compound & space group & case & theory & remark & result & experimental value \\
\hline
SrCaSc4O8 & F-43m & +1.5% isotropic strain within the (110) plane & HSE06 & - & average volume per atom 13.9 Å3/atom & - \\
Ga4P2AsSb & P3m1 & - & GGA-PBEsol & without LO-TO splitting & highest Γ-point phonon frequency 357 cm^-1 & - \\
Sc2CoIn & P4/mmm & -1% isotropic strain within the (100) plane & PBEsol+DMFT & - & largest screened d-shell local moment in the paramagnetic phase 0.570 Bohr magnetons; largest unscreened (instantaneous) d-shell local moment 1.517 Bohr magnetons; quasi-particle mass in units of the bare band mass 1.729 & - \\
BaCaAu2Ag2 & P-3m1 & external pressure of 4 GPa & r²SCAN & - & average volume per atom 24.0 Å3/atom & - \\
NaYIn2Br6 & R3 & - & LDA (VWN) & - & theoretical direct band gap 3.260 eV & - \\
V2Al3 & C2/m & - & PET-OMAD-S (machine-learned potential) & - & GH 78.77 GPa; isotropic Young's modulus in the Voigt–Reuss–Hill (VRH) scheme 196.1 GPa; Poisson's ratio νH in the Hill approximation 0.245; polycrystalline longitudinal elastic wave velocity vl 7.393 km s⁻¹; polycrystalline shear wave velocity 4.298 km s⁻¹; Debye temperature from elastic wave velocities 585.8 K & - \\
B4NP2As & Cm & - & GGA-PBEsol & - & polycrystalline shear wave velocity 6.153 km s⁻¹; Debye temperature from elastic wave velocities 924.0 K & - \\
PtCu3 & R-3m & - & PET-OMat-S (machine-learned potential) & - & enthalpy of formation -0.07 eV/atom & PtCu3 (Pm-3m): formation enthalpy = -43.2 kJ/mol \\
Mg3HgSe4 & P-43m & - & PET-OMAD-S (machine-learned potential) & - & polycrystalline shear wave velocity 1.633 km s⁻¹; Debye temperature from elastic wave velocities 183.5 K & - \\
La2Ru3Mn & R-3m & - & GGA-PBEsol & - & average volume per atom 18.1 Å3/atom & - \\
GaCl2Br & C2/m & external pressure of 3 GPa & PBEsol+D3(BJ) & - & average volume per atom 24.1 Å3/atom & - \\
Sr2AsCl & R-3m & - & LDA & - & min. optical phonon freq. at Γ (imag. as negative) 104.2 cm^-1 & - \\